Q: What does PBEsol give for zincblende zinc sulfide (110) [F-43m] (5.7 Å slab)?
A: The electron affinity χ is 3.69 eV.
Measurements on it find an electron affinity of 3.8 eV ((110) face, photoemission ionisation energy minus band gap).

Q: What does r2SCAN give for a (110) film of AlSb (about 9 Å thick)?
A: The electron affinity χ is 4.09 eV.

Task: estimate the rVV10 result for a 2D sheet of monoclinic SnGeBi4Te8 [C2/m] (1-layer).
Answer: electron affinity χ 4.49 eV

Task: estimate the LDA result for orthorhombic In2Ga3P2As3 (010) [Imm2] (4.1 Å slab).
Answer: electron affinity χ 3.99 eV

Task: estimate the r2SCAN result for the (100) surface of Si2CGe [Pmn21] (10.1 Å film).
Answer: electron affinity χ 4.69 eV

Q: What does LDA give for a 2D sheet of rhombohedral chromium tribromide (2 monolayers)?
A: The electron affinity χ is 5.13 eV.

Task: estimate the LDA result for a 2D sheet of rhombohedral indium monoselenide [R3m] (1-layer).
Answer: electron affinity χ 4.69 eV
As measured, InSe (layered, R3m) has an electron affinity of 4.45 eV (few layers).

Task: estimate the HSE06@PBE result for a 2D sheet of indium monosulfide.
Answer: electron affinity χ 4.11 eV

Task: estimate the r2SCAN result for the point defect V_W× in a sheet of WSSe (calculated in a cell of 36 atoms) (remark: doubtful).
Answer: electron affinity χ 4.89 eV

Task: estimate the HSE06 result for trigonal MgHgZnTe3 (11-20) [P3m1] (9.0 Å slab).
Answer: electron affinity χ 3.57 eV

Task: estimate the HSE06 result for the (0001) surface of AlP [R-3m] (6.6 Å film).
Answer: electron affinity χ 3.10 eV

Q: What does HSE03 give for the (001) surface of orthorhombic BaF2 [Pnma] (8.0 Å film)?
A: The electron affinity χ is 0.84 eV.

Task: estimate the PBEsol result for rhombohedral Ga2NAs (11-20) [R3m] (5.4 Å slab).
Answer: electron affinity χ 4.61 eV

Q: What does revPBE give for monoclinic Sc4InN5 (110) [C2/m] (12.1 Å slab)?
A: The electron affinity χ is 2.44 eV.

Task: estimate the PBEsol result for monoclinic Ge3SSeTe (010) [Cm] (5.9 Å slab).
Answer: electron affinity χ 4.27 eV

Task: estimate the RPBE result for epsilon-indium sulfide (0001) (11.7 Å slab).
Answer: electron affinity χ 5.71 eV